Formula, Symmetry, System, Functional, Remark, Result, observed
wurtzite ZnO, P63mc, +1.2% uniaxial strain along [0001], LDA, -, volume 11.4 Å3/atom, "unstrained ZnO (P63mc): volume 11.90 Å³/atom (298 K, diffraction)"
GeHfCSn, No. 156, -, PBEsol, -, E_form 0.43 eV/atom, -
MoTaN2, No. 123, -, PET-OMAD-S (machine-learned potential), -, wavenumber of the lowest-lying optical phonon at the Brillouin zone centre (negative if imaginary) -341.9 cm^-1, -
indium(I) iodide, -, "nanosheet, +1% uniaxial strain in its plane, at right angles to a shortest lattice vector", GLLB-SC, -, calculated Eg^dir 3.501 eV, -
CaPbTi2O5Te, Amm2, -, r2SCAN, doubtful: the gap is so narrow that the bands may be inverted, direction-averaged hole mass mh (harmonic mean) 0.297 m_0, -
Cr4MoN5, No. 166, -, MACE-MPA-0 (machine-learned potential), -, C44 76.65 GPa; Poisson's ratio (Voigt–Reuss–Hill average) 0.360; polycrystalline longitudinal sound velocity 5.819 km s⁻¹; aggregate shear-wave velocity VS 2.723 km s⁻¹; θD from elastic constants 437.5 K, -
Hf2Zr, No. 164, at 1 GPa, PBE, -, lattice parameter along the a axis 3.203 angstrom; unit cell dimension c 15.26 angstrom; mass per unit volume 10.98 g cm⁻³; ⟨dNN⟩ 3.132 angstrom; mean distance d_avg of the 12 nearest atoms from the Zr site 3.186 angstrom, -
Ba2ZrTiO6, P4/mmm, -2.4% biaxial strain in the (001) plane, HSE06, -, calculated band gap Eg 3.80 eV, "unstrained Ba2ZrTiO6 (alloy, Pm-3m): band gap 3.3 eV (diffuse reflectance)"
1T-titanium diselenide, No. 164, at 2 GPa, PBE, -, volume 21.3 Å3/atom, TiSe2 (P-3m1) at ambient pressure: volume 21.80 Å³/atom (diffraction)
LaCoAl4, No. 51, -0.8% uniaxial strain along [001], CHGNet 0.3.0 (machine-learned potential), -, strain-induced change in total energy 0.156 meV atom⁻¹; longitudinal stress in uniaxial tension (+) or compression (−) -0.299 GPa, -
NbVC, P3m1, -, PBE, -, DOS near EF (about ±0.2 eV) 0.572 states/eV per atom; Fermi-surface average of vF 2.332 10⁵ m/s, -
LuSi2TaO8, No. 82, +1.2% biaxial strain in the (001) plane, PBE, -, direction-averaged hole mass mh (harmonic mean) 1.528 m_0; strain-induced change in total energy 3.920 meV atom⁻¹; half-trace of the in-plane stress tensor (compression negative) 5.509 GPa, -